First-principles data

- La2OsRhSi4 (space group Amm2), -1% uniaxial strain along [100]: PET-OMAD-S (machine-learned potential) energy relative to the unstrained cell 0.817 meV/atom, uniaxial stress, positive in tension -1.437 GPa
- C6HCl2N3O6 (space group C2): HSE06+D3 (remark: doubtful) mean electron effective mass 5.16 m_e
- Li2SiWO6 (space group R-3), R-3 order with 100% unlike pairs: DFT-HSE06 calculated band gap 4.29 eV
- C9H3BCl4F2N2 (space group P-1), at 1.5 GPa: HSE06+D3(BJ) volume 12.5 Å³/atom; vs observed: C9H3BCl4F2N2 (P-1) at ambient pressure: volume 13.74 Å³/atom (90 K, diffraction)
- LuB2C2 (space group P4/mbm), +4.5% shear strain between [110] and [001]: DFT-r2SCAN mean distance to the nearest neighbour 1.725 Å, shortest distance from Lu to its first shell of neighbours 2.577 Å, longest distance from Lu to its first shell of neighbours 2.744 Å
- L10 iron platinum, at 4 GPa: MEAM (force field) volume 13.1 Å³/atom; vs observed: FePt (P4/mmm) at ambient pressure: volume 13.80 Å³/atom (diffraction)
- tin diselenide (space group R-3m): r2SCAN+rVV10 formation energy -0.44 eV/atom; vs observed: SnSe2 (P-3m1): formation enthalpy -124.7 kJ/mol (298 K)
- NiCuAl4 (space group P3m1): SCAN+rVV10 (remark: doubtful: it includes the strain energy of another functional's geometry) formation energy -0.22 eV/atom
- Cd2TaN3 (space group C2/m): DFT-HSE06 calculated band gap 2.17 eV
- Zr2Rh2GaAl (space group P-6m2): DFT-PBEsol bulk modulus 161 GPa
- TaCuGa2 (space group P4/mmm): DFT-r2SCAN density of states within about 0.2 eV of the Fermi level 0.206 states/eV per atom, mean Fermi velocity 7.925 10⁵ m/s, shear modulus (Hill average) 83.57 GPa, Young's modulus (Hill average) 213.5 GPa, elastic constant C11 256.9 GPa, elastic constant C12 110.2 GPa
- Sc2Zn5Ga (space group Amm2): MACE-MPA-0 (machine-learned potential) volume 16.6 Å³/atom
- TaMoPt8 (space group Cmmm): DFT-PBEsol (remark: doubtful: the average over energy may be far from the value at the Fermi level itself, and can even change the other way) density of states within about 0.2 eV of the Fermi level 1.082 states/eV per atom
- C8H7Cl4N2O2 (space group P2_1/m), at 1.5 GPa: r2SCAN+D3(BJ) lowest optical phonon at the zone centre (negative if imaginary) 40.39 cm⁻¹
- SmBi2O4Cl (space group P4/mmm): LDA+U+SOC net magnetic moment 0.62 μB/atom
- RbKZnS (space group F-43m): DFT-r2SCAN mean electron effective mass 0.44 m_e